Calculated properties

LaNi2Zn2 in I4/mmm, No. 139 by DFT-LDA -> magnetization M 0.00 μB/atom
TlCuMn3S4 in Cmme, No. 67 by r2SCAN meta-GGA -> cell volume per atom 23.4 Å³/atom
BaThSe3 in Pnma, No. 62 by r2SCAN meta-GGA -> mass per unit volume 6.51 g cm⁻³, formation energy with respect to competing phases 17 meV/atom, E_coh 5.32 eV per atom
NaCaGaH6 in F-43m, No. 216 by HSE06 hybrid DFT -> theoretical Eg (direct) 2.70 eV
hexagonal GST225 in P-3m1, No. 164 by r²SCAN+rVV10 -> mass per unit volume 6.15 g cm⁻³, E_coh 3.00 eV per atom [lab value: density = 6.35 g/cm³ (trigonal, single crystal, X-ray density)]
TiTa2O6 in P4_2/mnm, No. 136 by GGA-PBE -> largest atomic magnetic moment 0.67 μ_B, magnetization 0.00 T, magnitude of the spin polarization at the Fermi level 0.0 %, min(E_non-FM) − EFM -20 meV per magnetic atom
Swarts reagent in R-3, No. 148 by r²SCAN+D4 -> formation energy -2.46 eV per atom [lab value: SbF3 (Ama2): formation enthalpy = -216.6 kcal/mol (298 K)]
Mn2VWO6 in P1, No. 1 by HSE06 hybrid DFT -> Eg (HSE06) 1.18 eV
SrAl2H2 in P-3m1, No. 164 by the RPA on formation and cohesion (on PBE's orbitals) -> RPA cohesive energy 2.91 eV per atom, formation energy from exact exchange plus RPA correlation (EXX+RPA) -0.35 eV per atom
Eu2CuZnSn2 in P3m1, No. 156 by r2SCAN meta-GGA -> mass per unit volume 7.47 g cm⁻³, formation energy with respect to competing phases 17 meV/atom, E_coh 3.27 eV per atom, N(EF) 0.85 per eV per atom
TaW3C in P4/nmm by r2SCAN meta-GGA -> cell volume per atom 14.1 Å³/atom
thallium hafnium bromide in P4/mnc, No. 128 by rev-vdW-DF2 -> energy required to release solid Br 1.79 eV per Br atom
NaLiNiP2 in Cmcm, No. 63 by HSE06 hybrid DFT -> theoretical band gap Eg 0.61 eV
Cs7Mn2F11 in Cmmm, No. 65 by r²SCAN+U -> formation energy -2.91 eV per atom
Nd2AlO3N in I4mm by GGA-PBE -> mass per unit volume 7.12 g cm⁻³, formation energy with respect to competing phases 72 meV/atom [lab value: density = 7.05 g/cm³ (tetragonal, experimental, not X-ray)]
Li2SnSe3 in Cc, No. 9 by r²SCAN+rVV10 -> cell volume per atom 25.2 Å³/atom [lab value: volume = 25.08 Å³/atom (173 K, diffraction)]